Calculated properties

Within GFN1-xTB (tight binding), B4P3N (space group P6_3mc) is found to have an aggregate compressional wave velocity VP of 11.73 km/s, a polycrystalline transverse sound velocity of 7.356 km/s and a θD from elastic constants of 1109 K.

Ca3Ag3AsP2 (space group P-6) was studied in PBEsol, where its bulk modulus equals 75 GPa.

A Sn atom occupying a P lattice site (Sn_P) (next to 1 Ga and 3 In) in InGaPAs (space group R3m) (1 in 8) was studied in PBE (remark: doubtful: the moment doesn't fit the electron count, so bands are partly filled on this k-mesh), where its total spin moment per cell equals 0.632 Bohr magnetons and its highest spin magnetic moment among all atomic sites equals 0.136 Bohr magnetons.

Within PBE, the (010) surface of TiNbSi4 (space group Amm2) (7.0 Å film) is found to have a workfunction of 4.56 eV.

Within PBEsol, the (001) surface of W2MoSi6 (space group C222) (6.6 Å film) is found to have an average nearest-neighbor distance of 2.518 Å, a slab thickness between the outermost nuclei of 4.527 Å and a shortest nearest-neighbor distance of 2.443 Å.

Within PET-OMAD-S+D3(BJ) (machine-learned potential), a 2D form of γ-GaSe (1 layer) is found to have a cleaving energy of 0.48 J/m2.

The (010) surface of Ni2Cu3Al5 (space group Cm) (4.0 Å film) was studied in PW91, where its workfunction equals 4.41 eV.

A P atom occupying a S lattice site (P_S) in ZrSnSSe3 (space group P3m1) (1 in 4) was studied in LAK, where its calculated largest energy gap near the Fermi level equals 0.527 eV and its calculated energy separation between the highest filled and lowest empty states equals 0.000 eV.

Within PBE, a C atom occupying a N lattice site (C_N) in Ca2NH (space group P-3m1) (1 in 9) is found to have a total spin moment per cell of 1 Bohr magnetons.

Within PBE, an As atom occupying a Sb lattice site (As_Sb) in ZrTiAl2Sb2 (space group F222) (8.33% As) is found to have an average DOS within approximately ±0.4 eV of the Fermi level of 0.475 states/eV per atom.

The (11-20) surface of In2Ga2AlSb5 (space group R3m) (6.8 Å film) was studied in BLYP, where its calculated energy band gap equals 0.30 eV.

Within PBEsol, Fe2CoNi (space group P4/mmm) is found to have an average DOS within approximately ±0.4 eV of the Fermi level of 1.085 states/eV per atom, a spin polarization around the Fermi energy of -68.89 % and a highest spin magnetic moment among all atomic sites of 2.671 Bohr magnetons.

Within HSE06@PBE, the (0001) surface of ilmenite-type MgGeO3 (18.6 Å film) is found to have a calculated energy band gap of 5.32 eV. When bulk MgGeO3 (Pbca) is measured, the optical gap is 5.68 eV (polycrystal, 295 K, diffuse reflectance).

Within MACE-MPA-0 (machine-learned potential), ZrHfTiGeO8 (space group Pm) is found to have a maximum zone-centre vibrational frequency of the computational cell of 946.3 cm^-1 and a mixing energy relative to ZrTi2GeO8 and ZrHf2GeO8 in the Pm structure of 1.840 meV per atom.

A 2D form of WS2 (space group P6_3/mmc) (2 layers) was studied in LDA, where its ionization potential equals 5.44 eV. Experiment gives WS2 (R3m) an ionisation energy of 5.74 eV (film, 1 layer).

Within PBEsol, MgZn2Cd3O6 (space group C2) is found to have a mixing energy relative to MgZn5O6 and MgCd5O6 in the C2 structure of 16.67 meV per atom.

Within LDA (VWN), VS2 (space group P-3m1) is found to have an average DOS within approximately ±0.2 eV of the Fermi level of 0.683 states/eV per atom and a mean Fermi velocity ⟨vF⟩ of 3.444 10⁵ m/s.

A Mo atom occupying a Ti lattice site (Mo_Ti) in hexagonal TiB2 (1 in 8) was studied in PET-OMat-S (machine-learned potential), where its energy of substitution equals 1.77 eV.

Within LDA, a sheet of PbZrS2F2 (space group P4mm) (1 layer) is found to have a cleaving energy of 0.56 J/m2.

The (110) surface of zincblende AlP (space group F-43m) (7.7 Å film) was studied in HSE06@PBE, where its calculated energy band gap equals 2.12 eV. In the lab, bulk AlP (F-43m) shows a band gap of 2.45 eV (300 K, indirect).

Within PBEsol, neutral antisite Nb on the Ta sublattice (Nb_Ta) in ordered Ta0.5Nb0.5N (space group P-6m2) (36-atom cell) is found to have an average DOS within approximately ±0.4 eV of the Fermi level of 0.095 states/eV per atom.

Within PBE, the (001) surface of PtSn4 (space group Ccce) (12.8 Å film) is found to have a calculated energy band gap of 0.00 eV. When bulk PtSn4 (orthorhombic PtSn4 type, Ccce) is measured, the band gap is 0 eV (metallic, no gap).

Zr4SiN3 (space group P2/m) was studied in r2SCAN, where its cell length a equals 5.780 Å, its b-axis length equals 3.194 Å, its lattice parameter c equals 6.134 Å, its density ρ equals 6.399 g/cm3, its average nearest-neighbor distance equals 2.303 Å and its mean separation ⟨d⟩ between silicon and its 6 closest neighbors equals 2.630 Å.

The (001) surface of rocksalt TaC (space group Fm-3m) (4.4 Å film) was studied in PBEsol, where its workfunction equals 3.37 eV. In experiments on it, the work function is 4.3 eV ((001) face, experiment quoted from Aizawa).